Calculated properties

GGA-PBEsol run on thortveitite (Sc2Si2O7) (space group C2/m) finished: volume per atom = 11.5 Å^3/atom; vs experimental value: volume = 11.47 Å³/atom (diffraction)
PET-OMAD-S (machine-learned potential) run on Hf3ZrCN3 (space group Amm2) finished: volume per atom = 11.7 Å^3/atom